Sc4SiTe3 (P2/c) was studied in DFT (r2SCAN), where its theoretical band gap equals 0.00 eV.

Ag$_{4}$OF$_{2}$ (I4/mmm) was studied in hybrid DFT (HSE06), where its theoretical band gap equals 0.63 eV.

Within hybrid DFT (HSE06), C$_{24}$H$_{8}$O$_{6}$ (P2$_{1}$/c) is found to have a theoretical band gap of 1.59 eV.

In2HfF11 (Ibam) was studied in hybrid DFT (HSE06), where its theoretical band gap equals 3.00 eV.

Al$_{5}$AuV$_{6}$ (Immm) was studied in DFT (r2SCAN), where its theoretical band gap equals 0.00 eV.

Within hybrid DFT (HSE06), La$_{3}$GeTe$_{2}$ (C2/c) is found to have a theoretical band gap of 0.00 eV.

Sn$_{2}$ZnSr$_{2}$ (C2/m) was studied in DFT (r2SCAN), where its theoretical band gap equals 0.00 eV.

AmCu$_{3}$SrBaO$_{6}$ (P4mm) was studied in hybrid DFT (HSE06), where its theoretical band gap equals 1.82 eV.

Within DFT (r2SCAN), LiCrSnS4 (Imma) is found to have a theoretical band gap of 1.32 eV.

SnAg$_{2}$Li$_{3}$Br$_{8}$ (R3m) was studied in r²SCAN+rVV10, where its theoretical band gap equals 0.00 eV.

ScPdCuO$_{4}$ (Imma) was studied in hybrid DFT (HSE06), where its theoretical band gap equals 0.87 eV.

Within DFT (r2SCAN), Zn$_{3}$Au$_{6}$Ag$_{2}$ (C2/m) is found to have a theoretical band gap of 0.00 eV.

Within DFT (r2SCAN), Sr$_{5}$Ba (C2/m) is found to have a theoretical band gap of 0.00 eV.

Zn$_{5}$Pt$_{2}$Ca (Immm) was studied in DFT (r2SCAN), where its theoretical band gap equals 0.00 eV.

Within hybrid DFT (HSE06), VNiTlBr$_{6}$ (C2) is found to have a theoretical band gap of 2.15 eV.

Within hybrid DFT (HSE06), Pb$_{2}$KCl$_{5}$ (P2$_{1}$/c) is found to have a theoretical band gap of 4.59 eV. When it is measured, the band gap is 4.79 eV (monoclinic).

Within hybrid DFT (HSE06), orthorhombic perovskite InLaO$_{3}$ is found to have a theoretical band gap of 4.31 eV.

Cs2AgEuCl6 (Fm-3m) was studied in hybrid DFT (HSE06), where its theoretical band gap equals 1.12 eV.

Within hybrid DFT (HSE06), C$_{4}$H$_{20}$FO$_{4}$P (I4$_{1}$/a) is found to have a theoretical band gap of 7.99 eV.

Within r²SCAN+rVV10, Y$_{8}$GeSb$_{3}$Te$_{4}$ (R$\bar{3}$m) is found to have a theoretical band gap of 0.00 eV.

C$_{30}$H$_{38}$N$_{4}$O$_{6}$S$_{2}$ (P$\bar{1}$) was studied in hybrid DFT (HSE06), where its theoretical band gap equals 4.22 eV.

RbCsSiTeS$_{2}$ (C2/m) was studied in hybrid DFT (HSE06), where its theoretical band gap equals 2.93 eV.

Within hybrid DFT (HSE06), Sr2ClF3 (P-3m1) is found to have a theoretical band gap of 7.57 eV.

TaTe$_{2}$ (R3m) was studied in r²SCAN+rVV10, where its theoretical band gap equals 0.06 eV. Experimentally, TaTe2 (C2/m) has a band gap of 0 eV (metallic, no gap).